Computed values

Q: What does MS-B86bl give for Pd4GeSi (P4/mmm)?
A: The density of states within about 0.2 eV of the Fermi level is 0.305 states/eV per atom.

Q: What does DFT-r2SCAN give for CsSbN2 (Fd-3m)?
A: The onset of strong absorption (10 per μm) is 2.333 eV, the reflectance at 589 nm is 19.34 %, the refractive index at 193 nm is 2.139 and the extinction coefficient at 193 nm is 0.684.

Q: What does DFT-HSE06 give for Ca2N2Br (C2/c) (+1% biaxial strain in the (010) plane) (remark: doubtful: the average over energy may be far from the value at the Fermi level itself, and can even change the other way)?
A: The density of states within about 0.2 eV of the Fermi level is 0.119 states/eV per atom.

As measured, C16H4Cl4N4 (P-1) has a volume of 12.89 Å³/atom (296 K, diffraction).
Q: What does CHGNet 0.3.0+D3(BJ) (machine-learned potential) give for C16H4Cl4N4 (P-1)?
A: The volume is 12.0 Å³/atom.

Task: estimate the r²SCAN+rVV10 result for NbMn2Te6 (C2/m) (on the lattice of NbTi2Te6).
Answer: net moment 0.58 μB/atom

Task: estimate the r²SCAN-L result for Zr2N2Te (P-3m1).
Answer: density of states within about 0.2 eV of the Fermi level 0.115 states/eV per atom

Q: What does DFT-HSE06 give for Sr2ZrTaO6 (Fm-3m)?
A: The volume is 13.6 Å³/atom.

Q: What does DFT-PBEsol give for B5PAs3Sb (R3m) (-1% biaxial strain in the (0001) plane) (remark: doubtful: the gap is so narrow that the bands may be inverted)?
A: The mean electron mass is 0.31 m_e.

Task: estimate the DFT-PBEsol result for La2NdAg (I4/mmm).
Answer: density 7.524 g/cm³, mean distance to the nearest neighbour 3.287 Å, lattice constant a 5.232 Å, lattice constant c 17.09 Å and mean distance from the Nd site to its 4 nearest neighbours 3.189 Å

Q: What does DFT-r2SCAN give for AlAu7 (P2/m)?
A: The mean distance from the Au site to its 12 nearest neighbours is 2.902 Å.

Task: estimate the DFT (LDA) result for FeCu7 (Fm-3m) (remark: not the ground state).
Answer: net moment 0.31 μB/atom

Task: estimate the PBEsol+DMFT result for Ta5Mn (Cmmm).
Answer: largest lasting moment of a d shell in the paramagnet 0.229 μB, largest instantaneous moment of a d shell 1.919 μB and mass enhancement of the quasiparticles 1.068